At the PBE level, the aluminum gallium nitride AlGa5N6 (P31m) shows a crystallographic density Dx of 5.497 g/cm^3, a nearest-neighbor distance averaged over all atoms of 1.940 angstrom, a lattice parameter a of 5.547 angstrom, a unit-cell edge length c of 5.211 angstrom and a ⟨dNN⟩ (Ga site, 4-fold coordination) of 1.970 angstrom.
At the PBE level, LaWSb3 (Pbcm) shows a crystallographic density Dx of 8.720 g/cm^3, a nearest-neighbor distance averaged over all atoms of 2.919 angstrom, a lattice parameter a of 13.46 angstrom, a lattice parameter b of 6.481 angstrom, a unit-cell edge length c of 6.008 angstrom and a ⟨dNN⟩ (W site, 8-fold coordination) of 2.853 angstrom.
According to PBEsol, Co5CuSn2 intermetallic (Pmm2) has a crystallographic density Dx of 9.850 g/cm^3, a nearest-neighbor distance averaged over all atoms of 2.503 angstrom, a lattice parameter a of 4.202 angstrom, a lattice parameter b of 5.298 angstrom, a unit-cell edge length c of 4.511 angstrom and a ⟨dNN⟩ (Co site, 12-fold coordination) of 2.601 angstrom.
At the r²SCAN level, the hafnium titanium nitride HfTiN (Pm) shows a crystallographic density Dx of 9.634 g/cm^3, a nearest-neighbor distance averaged over all atoms of 2.136 angstrom, a lattice parameter a of 5.169 angstrom, a lattice parameter b of 3.141 angstrom, a unit-cell edge length c of 10.21 angstrom and a lattice angle β of the conventional cell of 91.84 degrees.
At the PBEsol level, the strontium zirconium titanium oxide Sr2ZrTiO6 (P4mm) shows a crystallographic density Dx of 5.213 g/cm^3, a nearest-neighbor distance averaged over all atoms of 2.100 angstrom, a lattice parameter a of 4.003 angstrom, a unit-cell edge length c of 8.158 angstrom and a ⟨dNN⟩ (Sr site, 4-fold coordination) of 2.642 angstrom.
According to r²SCAN, the lead hafnium titanium oxide Pb2HfTiO6 (Fm-3m) (+2.4% [110] uniaxial strain) has a crystallographic density Dx of 9.277 g/cm^3, a nearest-neighbor distance averaged over all atoms of 2.133 angstrom, a minimum distance from Pb to its nearest neighbors of 2.746 angstrom, a longest Pb bond length in the first coordination shell of 2.960 angstrom and an average transverse strain of -0.667 %.
At the PBEsol level, the strontium cadmium arsenide SrCd2As2 (P-3m1) shows a crystallographic density Dx of 6.143 g/cm^3, a nearest-neighbor distance averaged over all atoms of 2.792 angstrom, a lattice parameter a of 4.432 angstrom, a unit-cell edge length c of 7.345 angstrom and a ⟨dNN⟩ (Cd site, 4-fold coordination) of 2.729 angstrom. Experiment gives it a = 4.46, c = 7.42 Å.
According to PBEsol, the gallium antimonide GaSb (Cmcm) (remark: doubtful) has a crystallographic density Dx of 7.022 g/cm^3. Experimentally, GaSb (F-43m) has a density of 5.6 g/cm³ (solid at its melting point).